1. BaCaIn4As2P2 (space group No. 164), start: r²SCAN, carriers: holes: G₀W₀@r2SCAN, with spin-orbit coupling where it matters, at 300 K m*_DOS (holes, G0W0) 0.26 m_e
2. PbReO3F3 (space group No. 146): r2SCAN+rVV10 mean atomic volume 13.3 Å³/atom
3. Zr4O5N2 (space group No. 108): DD-RSH-CAM with spin-orbit coupling theoretical DD-RSH-CAM minimum direct gap minus fundamental gap 0.17 eV
4. LuHfHO3 (space group No. 160): r2SCAN formation energy per atom -3.08 eV/atom
5. HgSe (space group No. 62), carriers: electrons: HSE06 with spin-orbit coupling where it matters, at 300 K m*_DOS,e (HSE06) 0.96 m_e
6. Ge4Te3Se (space group R3m), temperature: 300: r2SCAN+rVV10 lattice thermal conductivity along the most conductive direction at room temperature (BTE, r2SCAN) 2.57 W m⁻¹ K⁻¹, isotopically pure average lattice thermal conductivity at room temperature (r2SCAN, BTE) 2.14 W m⁻¹ K⁻¹, 4ph scattering rate Γ_4ph normalised by the total rate for heat-carrying modes at room temperature (BTE with r2SCAN force constants) 11.7 %, mean free path above which phonons carry half of the heat at room temperature (Boltzmann transport, r²SCAN) 9.8 nm, lattice contribution to the thermal conductivity along a at room temperature (Boltzmann transport, r2SCAN functional) 2.57 W m⁻¹ K⁻¹, phonon thermal conductivity along b at room temperature from r²SCAN Boltzmann transport calculations 2.57 W m⁻¹ K⁻¹
7. ScHfCu (space group No. 107): r2SCAN r.m.s. velocity on the Fermi surface 3.04 10⁵ m/s, unscreened plasma frequency along a 3.81 eV, ħω_p,b 3.81 eV, plasma energy along the c direction 2.63 eV
8. BiSb3Te6 (space group No. 11): r2SCAN+rVV10 mean atomic volume 34.1 Å³/atom
9. InAlN2 (space group Pna21): r2SCAN shear modulus 90 GPa, modulus of elasticity 230 GPa
10. Ag3Cd3Ga11Te20 (space group P1): HSE06 theoretical band-gap energy 0.73 eV
11. ordered Cd0.75Zn0.25Se (space group No. 215): perturbation theory (r2SCAN) optical dielectric constant (AMSET input) 6.5
12. Cu3Au (space group I4/mmm): r2SCAN mean atomic volume 13.0 Å³/atom [expt.: Cu3Au (Pm-3m): volume 13.08 Å³/atom (diffraction)]
13. Ca6PdSi2 (space group No. 189): r2SCAN+rVV10 bulk modulus K 41 GPa
14. Na7C8S3 (space group No. 25): r2SCAN mean atomic volume 17.2 Å³/atom
15. NO2F (110) surface (space group No. 63): r2SCAN+rVV10 surface energy 0.09 J m-2
16. Li5Sr3Si4 (11-20) surface (space group No. 174): r2SCAN+rVV10 surface energy 0.38 J m-2